When SiGe7 (P-43m) is calculated with GGA-PBE, the average volume per atom is 23.4 Å³ per atom.
When magnesium germanium nitride (R3m) (+1.6% biaxial strain in the (0001) plane) is calculated with MACE-MPA-0+D3(BJ) (machine-learned potential), the average volume per atom is 12.5 Å³ per atom.
When IrAgRuAl9 (P4mm) is calculated with GGA-PBE, the average volume per atom is 15.2 Å³ per atom.
We ran GFN1-xTB (tight binding) on HfTi$_{2}$O$_{5}$ (Cm) (+1.2% biaxial strain in the (001) plane) and found that its average volume per atom is 10.9 Å³ per atom.
We ran GGA-PBE on Na2CoRuO4 (C2/m) and found that its average volume per atom is 10.8 Å³ per atom.
When lanthanum titanium trioxide (P$\bar{3}$m1) (at 5 GPa) is calculated with SevenNet-0 (machine-learned potential), the average volume per atom is 12.7 Å³ per atom. When LaTiO3 (Pm-3m) at ambient pressure is measured, the volume is 12.05 Å³/atom (diffraction).
We ran MACE-MPA-0 (machine-learned potential) on SrPBr (I4mm) and found that its average volume per atom is 31.4 Å³ per atom.
We ran GGA-PBEsol on germanium(II) sulfide (F$\bar{4}$3m) (at 2 GPa) and found that its average volume per atom is 25.6 Å³ per atom. When GeS (Pnma) at ambient pressure is measured, the volume is 20.48 Å³/atom (diffraction).